{"formula": "KSe2Y", "sg": "C2/m", "xc": "vdW-DF2", "volume [Å³/atom]": 31.3}
{"formula": "Cu2In", "sg": "Cmcm", "case": "+0.5% biaxial strain in the (001) plane", "xc": "DFT (LDA)", "volume [Å³/atom]": 14.4}
{"formula": "zinc silicon nitride (ZnSiN2)", "sg": "P3m1", "case": "+0.75% uniaxial strain along [11-20]", "xc": "MACE-MPA-0 (machine-learned potential)", "volume [Å³/atom]": 10.9}
{"formula": "Si6V2W", "sg": "C222", "xc": "DFT-PBEsol", "volume [Å³/atom]": 12.8}
{"formula": "Br3IInKRb2", "sg": "Pm", "xc": "DFT-PBEsol", "volume [Å³/atom]": 39.3}
{"formula": "Ge5S2Se6Te2", "sg": "P3m1", "xc": "r2SCAN+rVV10", "volume [Å³/atom]": 23.1}
{"formula": "BaGaMg", "sg": "P4/nmm", "xc": "DFT (r2SCAN)", "volume [Å³/atom]": 30.6}
{"formula": "ScTiZn", "sg": "P4/nmm", "xc": "r2SCAN+SOC", "volume [Å³/atom]": 18.3}
{"formula": "AlC2Ta3 MAX phase", "case": "+1% uniaxial strain along [0001]", "measured": "unstrained AlC2Ta3 (P63/mmc): volume 13.32 Å³/atom (293 K, diffraction)", "xc": "DFT (r2SCAN)", "volume [Å³/atom]": 13.3}
{"formula": "LaRu2SiAs", "sg": "I4mm", "case": "-1% biaxial strain in the (001) plane", "xc": "optB88-vdW", "volume [Å³/atom]": 18.4}
{"formula": "strontium dialuminate (SrAl4O7)", "sg": "C2/c", "case": "-1% biaxial strain in the (001) plane", "measured": "unstrained SrAl4O7 (C2/c): volume 13.03 Å³/atom (diffraction)", "xc": "CHGNet 0.3.0+D3(BJ) (machine-learned potential)", "volume [Å³/atom]": 13.0}
{"formula": "sodium telluride (Na2Te)", "sg": "P4/nmm", "measured": "Na2Te (Fm-3m): volume 32.42 Å³/atom (diffraction)", "xc": "SG4", "volume [Å³/atom]": 29.4}
{"formula": "phosphorus (P)", "sg": "R-3m", "measured": "P (Cmce): volume 19.03 Å³/atom (293 K, diffraction)", "xc": "HSE06+D3(BJ)", "volume [Å³/atom]": 22.8}
{"formula": "AlAsIn3N2P", "sg": "P1", "case": "-2% uniaxial strain along [001]", "xc": "DFT (r2SCAN)", "volume [Å³/atom]": 18.8}
{"formula": "Cu2ZnSiS2Se2", "sg": "Fmm2", "case": "-3% biaxial strain in the (001) plane", "xc": "hybrid DFT (HSE06)", "volume [Å³/atom]": 19.3}
{"formula": "Mg5ZnO6", "sg": "P-3m1", "case": "at 20 GPa", "xc": "PBEsol+D3", "volume [Å³/atom]": 8.5}
{"formula": "B2 TiCo", "sg": "Pm-3m", "case": "+2% biaxial strain in the (110) plane", "xc": "DFT (r2SCAN)", "volume [Å³/atom]": 13.7}
{"formula": "ordered Cs0.5Rb0.5CaAs0.5Sb0.5", "sg": "P4mm", "xc": "SevenNet-0+D3(BJ) (machine-learned potential)", "volume [Å³/atom]": 37.9}
{"formula": "C5Nb2Ta2W", "sg": "P3m1", "xc": "optPBE-vdW", "volume [Å³/atom]": 11.5}
{"formula": "Cd2Hg4TeS3Se2", "sg": "P1", "xc": "PET-OMAD-S (machine-learned potential)", "volume [Å³/atom]": 27.7}
{"formula": "AsIn4N3", "sg": "P3m1", "xc": "r2SCAN+SOC", "volume [Å³/atom]": 18.2}
{"formula": "SnPb4Se4Te", "sg": "R3m", "xc": "optB86b-vdW", "volume [Å³/atom]": 29.7}
{"formula": "ordered K2PtSe0.5S1.5", "sg": "C2", "xc": "DFT (r2SCAN)", "volume [Å³/atom]": 24.9}
{"formula": "Ca2NiP", "sg": "Amm2", "xc": "DFT (LDA)", "volume [Å³/atom]": 20.2}
{"formula": "CaTlSbBr5Cl", "sg": "P1", "xc": "DFT-PBEsol", "volume [Å³/atom]": 35.2}
{"formula": "chalcopyrite ZnSnN2", "sg": "I-42d", "xc": "DFT (r2SCAN)", "volume [Å³/atom]": 13.5}
{"formula": "AgInSeTe", "sg": "I212121", "xc": "DFT-PBEsol", "volume [Å³/atom]": 30.1}
{"formula": "Na2Rh", "sg": "Fm-3m", "xc": "DFT-PBEsol", "volume [Å³/atom]": 25.3}
{"formula": "B4InN3P2", "sg": "Cm", "xc": "GFN1-xTB (tight binding)", "volume [Å³/atom]": 10.2}
{"formula": "iron monoaluminide (FeAl)", "sg": "Cmcm", "measured": "FeAl (Pm-3m): volume 12.32 Å³/atom (diffraction)", "xc": "DFT (LDA)", "volume [Å³/atom]": 11.9}
{"formula": "Bi2NiPd8Pt", "sg": "C2/m", "xc": "hybrid DFT (HSE06)", "volume [Å³/atom]": 16.0}
{"formula": "CuLi4Si", "sg": "P4/mmm", "xc": "DFT-PBEsol", "volume [Å³/atom]": 18.3}